Formula & Space group & System & Method & Remark & Result & experiment \\
\hline
B2 ruthenium monoaluminide & Pm-3m & -2.4% uniaxial strain parallel to [001] & DFT (PBEsol) & - & cell volume per atom 13.1 Å^3/atom & unstrained RuAl (Pm-3m): volume = 13.39 Å³/atom (diffraction) \\
monoclinic I2MoO2 & C2/c & at 2 gigapascals & OFR2 & - & electronic DOS in a window of about ±0.2 eV centered on the Fermi energy 0.140 states/eV per atom & - \\
NaPSe2 & R3m & - & WC & - & cell volume per atom 21.4 Å^3/atom & - \\
orthorhombic As2Cd3PRbZn & Pmm2 & - & PET-OMAD-S (machine-learned potential) & - & E_f -0.20 eV atom⁻¹ & - \\
tetragonal AsGa3P2 & I-4m2 & -1% (001) biaxial strain & r2SCAN meta-GGA & without LO-TO splitting & highest-frequency Γ mode without LO–TO splitting 379 cm^-1 & - \\
rhombohedral titanium palladium nitride Ti2PdN & R3m & - & r2SCAN meta-GGA & - & phonon contribution to the basal-plane electrical resistivity at 300 K 42.69 μΩ cm; phonon contribution to the c-axis resistivity at 300 K 178.5 μΩ cm; electron-phonon mass enhancement parameter λ 0.668; electronic mean free path at T = 300 K 2.910 nm & - \\
LaGaO3 & P63/mmc & - & r2SCAN meta-GGA & - & E_f -2.82 eV atom⁻¹ & - \\
hexagonal cesium calcium scandium fluoride CsCaScF6 & P-6 & - & DFT (PBEsol) & - & arithmetic mean of the Voigt and Reuss shear moduli 27.48 GPa; Hill-averaged Young's modulus 73.60 GPa; elastic constant C11 89.06 GPa; elastic constant C12 56.02 GPa; elastic constant C13 65.57 GPa & - \\
BSH & P21/m & - & rVV10 & - & calculated lowest direct band-gap energy E_dir 2.985 eV & - \\
LaHgHfSb3 & P21/m & - & DFT (PBEsol) & - & lowest zone-center optical phonon frequency (negative if imaginary) 39.14 cm^-1 & - \\
tetragonal Ru-Pt-Ag compound Ru2Pt3Ag & P4/mmm & in the Ru2Ni3Ag lattice & DFT (PBEsol) & without LO-TO splitting & highest-frequency Γ mode without LO–TO splitting 313 cm^-1 & - \\
rhombohedral AlGeS2 & R-3m & - & DFT (PBEsol) & - & E_f -0.60 eV atom⁻¹ & - \\
trigonal ordered Zr0.5Hf0.5S1.5Te0.5 & P3m1 & +0.5% (0001) biaxial strain & r2SCAN+rVV10 & - & lowest zone-center optical phonon frequency (negative if imaginary) 18.39 cm^-1 & - \\
CrFePt2Pd2Cu2 & C222 & - & PET-OMat-S (machine-learned potential) & not the ground state & E_f -0.16 eV atom⁻¹ & - \\
orthorhombic beryllium zinc sulfide BeZn2S3 & Imm2 & at 3 gigapascals & r2SCAN+D3(BJ)-ATM & - & cell volume per atom 17.0 Å^3/atom & - \\
BeHg2Zn2Se5 & I-4m2 & - & rVV10 & - & E_f -0.43 eV atom⁻¹ & - \\